Calculated properties

Formula & Space group & System & experiment & Theory & Result \\
\hline
WC-type molybdenum monocarbide & - & - & - & PBE & DOS within ~0.2 eV of E$_F$ 0.214 states/eV per atom; mean carrier speed at the Fermi energy 5.550 10⁵ m/s; orientationally averaged unscreened plasma frequency 4.171 eV; basal-plane Drude plasma energy ħω_p 4.325 eV; Drude plasma frequency for light polarized along c 3.846 eV; orientationally averaged ρλ figure of merit 16.55 10⁻¹⁶ Ω m² \\
MgZn$_2$S$_2$Se & I$\bar{4}$m2, no. 119 & - & - & HSE06@PBE & calculated electronic band gap 3.10 eV \\
ordered Si$_{0.5}$Ge$_{0.25}$Sn$_{0.25}$ & Fmm2, no. 42 & - & - & TPSS & calculated electronic band gap 0.00 eV \\
Ti4Al2CN & P-3m1 & - & - & PET-MAD-S 1.6 (machine-learned potential) & V/N 13.5 Å^3/atom \\
ZrPtGe & F$\bar{4}$3m, no. 216 & -3% uniaxial strain along [110] & - & SevenNet-l3i5 (machine-learned potential) & energy difference ΔE with respect to the unstrained lattice 5.492 meV atom⁻¹; axial stress under uniaxial loading (tensile positive) -2.802 GPa \\
wurtzite indium phosphide & P6$_3$mc, no. 186 & - & InP (P63mc): band gap = 1.42 eV (nanostructure, 300 K, photoluminescence) & LDA & calculated lowest direct bandgap 0.660 eV \\
WC-type tantalum nitride & - & at 3 GPa & TaN (P-6m2) at ambient pressure: volume = 10.78 Å³/atom (diffraction) & MS2 & V/N 10.6 Å^3/atom \\
TaVN$_2$ & P$\bar{6}$m2, no. 187 & - & - & r2SCAN & elastic stiffness c13 176.1 GPa; elastic stiffness c33 705.2 GPa; elastic stiffness c44 194.6 GPa; orientationally averaged unscreened plasma frequency 2.733 eV; basal-plane Drude plasma energy ħω_p 2.589 eV; Drude plasma frequency for light polarized along c 3.000 eV \\
B$_2$AsSb & P$\bar{4}$m2, no. 115 & - & - & PBEsol & aggregate shear-wave velocity V$_S$ 4.214 km s⁻¹; Debye temperature Θ$_D$ from the average sound velocity 551.9 K \\
TaNbN2 & P-6m2 & 1 + 1 superlattice & - & r2SCAN & calculated electronic band gap 0.00 eV \\
NaMgAs & P4/nmm & - & a = 4.422, c = 7.138 Å (diffraction) & PBEsol & density ρ 2.974 g/cm^3; nearest-neighbor distance averaged over all atoms 2.777 Å; lattice parameter a 4.376 Å; c-axis lattice parameter 7.128 Å; ⟨d$_{NN}$⟩ (Mg site, 4-fold coordination) 2.684 Å \\
GeSi3 & P3m1 & - & - & r2SCAN & harmonic mean of the directional hole effective masses 0.214 m_0 \\